Task: estimate the SOGGA11-X result for As2SSe2 (space group C2/m).
Answer: calculated smallest direct gap 2.796 eV

Q: What does PBEsol give for As1 Os1 Sb1 (space group Pmn2₁)?
A: The energy of formation is -0.12 eV per atom.

Q: What does r²SCAN give for Ge2 Hf1 O8 Si1 (space group C2/m)?
A: The mean electron mass is 0.37 electron masses.

Task: estimate the r²SCAN result for Al1 H1 Rb1 Sb1 (space group R3m).
Answer: hole mass (harmonic mean over directions) 0.281 m_e

Task: estimate the PBEsol+DMFT result for B2 Fe1 Mn1 (space group Imm2).
Answer: largest lasting moment of a d shell in the paramagnet 0.351 μB, largest instantaneous moment of a d shell 1.851 μB and mass enhancement of the quasiparticles 1.415

Q: What does MACE-MPA-0 (machine-learned potential) give for Pb2 Rh1 (space group Fm3̄m)?
A: The volume is 25.1 Å³ per atom.
In the lab, Pb2 Rh1 (I4/mcm) shows a volume of 21.64 Å³/atom (diffraction).

Task: estimate the HSE06 result for Ag2 S3 Sc2 Se1 (space group C2) (+2% isotropic strain within the (001) plane).
Answer: calculated band gap 2.70 eV

Task: estimate the r²SCAN result for ferroelectric NaNO₂.
Answer: volume 12.8 Å³ per atom
When it is measured, the volume is 13.83 Å³/atom (diffraction).

Q: What does MACE-MPA-0 (machine-learned potential) give for Sc4GaC2Sb (space group P-6m2)?
A: The volume is 17.7 Å³ per atom.

Task: estimate the r²SCAN result for In1 O1 (space group I4/mmm).
Answer: calculated band gap 1.05 eV

Q: What does PET-OMAD-S+D3(BJ) (machine-learned potential) give for S3 Se3 Sn2 Ti1 (space group P3m1)?
A: The shear modulus (Hill average) is 27.26 GPa, the Young's modulus (Hill average) is 68.42 GPa, the elastic constant C11 is 123.2 GPa, the elastic constant C12 is 34.29 GPa, the elastic constant C13 is 21.90 GPa and the elastic constant C33 is 54.03 GPa.

Task: estimate the r²SCAN result for KAsF4 (space group C2) (+1.5% biaxial strain in the (001) plane).
Answer: volume 17.3 Å³ per atom

Task: estimate the PBEsol result for Al3 Ir4 Mo1 (space group P4/mmm).
Answer: elastic constant C33 357.5 GPa, elastic constant C44 110.4 GPa, Poisson's ratio (Hill average) 0.314, longitudinal speed of sound in a polycrystal 5.364 km/s, transverse speed of sound in a polycrystal 2.795 km/s and elastic Debye temperature 386.8 K

Q: What does HSE06+D3 give for P1 Se4 Y1 (space group P1̄) (under 1.5 GPa)?
A: The lowest optical phonon at the zone centre (negative if imaginary) is 56.68 cm⁻¹.

Q: What does PBEsol give for Cl2 I4 Rb2 Zr1 (space group C2/m) (remark: doubtful)?
A: The mean electron mass is 1.30 electron masses.

Q: What does PET-OMat-S (machine-learned potential) give for Mg1 Ru1 Sn1 (space group Pmmm)?
A: The energy of formation is -0.14 eV per atom.

Q: What does HSE06+BSE give for Al2 B1 Ga1 N4 (space group I4̄) (under 9 GPa)?
A: The refractive index at 589 nm with excitons is 2.250.

Q: What does PBEsol give for B1 Ca1 Cu3 (space group P4mm)?
A: The volume is 13.6 Å³ per atom.

Task: estimate the HSE06 result for Al7 As3 P2 Sb2 (space group R3m).
Answer: energy of formation -0.51 eV per atom

Q: What does HSE06 give for Ba1 Br1 H1 S1 (space group P6₃mc) (at the lattice parameters of BaHSI)?
A: The calculated smallest direct gap is 4.988 eV.

Task: estimate the r²SCAN result for Al3 As2 Ga1 P2 (space group Pmm2).
Answer: density 3.483 g/cm³, mean distance to the nearest neighbour 2.404 Å, lattice constant a 3.939 Å, lattice constant b 3.940 Å, lattice constant c 11.13 Å and mean distance from the Ga site to its 4 nearest neighbours 2.413 Å

Q: What does BLYP give for ZrCo2P2 (space group I4/mmm)?
A: The net moment is 0.23 μB per atom.

Task: estimate the PBEsol result for Na3As-type Na₃Sb (under 4 GPa) (remark: without LO-TO splitting).
Answer: top optical phonon 239 cm⁻¹

Task: estimate the PET-OMAD-S (machine-learned potential) result for K2SCl4I2 (space group I4/m).
Answer: volume 29.4 Å³ per atom

Task: estimate the rVV10 result for Se1 Te2 Zr1 (space group P2₁/m).
Answer: energy of formation -0.78 eV per atom

Task: estimate the CAM-B3LYP result for K3 Lu3 S2 Se4 (space group C2/m).
Answer: shear modulus (Hill average) 25.91 GPa, Young's modulus (Hill average) 64.40 GPa, highest zone-centre vibration of the computed cell 250.5 cm⁻¹, energy of mixing from KLuSe2 and KLuS2 in the P-3m1 structure 4.457 meV/atom, Poisson's ratio (Hill average) 0.242 and longitudinal speed of sound in a polycrystal 3.866 km/s

Task: estimate the PBEsol result for V1 Zn3 (space group Fm3̄m).
Answer: volume 13.7 Å³ per atom
Experimentally, V1 Zn3 (Pm-3m) has a volume of 14.24 Å³/atom (diffraction).

Q: What does B3PW91 give for Ga2AlBP4 (space group P-42m) (on the lattice of Ga2AlBAs4)?
A: The calculated smallest direct gap is 2.401 eV.

Q: What does r²SCAN give for Ti2RuAl3 (space group P3m1)?
A: The volume is 15.9 Å³ per atom.

Q: What does HSE06 give for Be1 Mg1 Sb4 Sn2 (space group I4̄2m)?
A: The energy of formation is -0.12 eV per atom.

Task: estimate the DD-RSH-CAM result for N (space group P4₂/mnm) (under 1 GPa).
Answer: calculated band gap 13.90 eV
Measurements on N2 (Pa-3) find an optical gap of 8.5 eV (film, 6 K, VUV absorption).

Task: estimate the SOGGA result for I1 Li6 O5 P1 (space group F4̄3m).
Answer: volume 11.3 Å³ per atom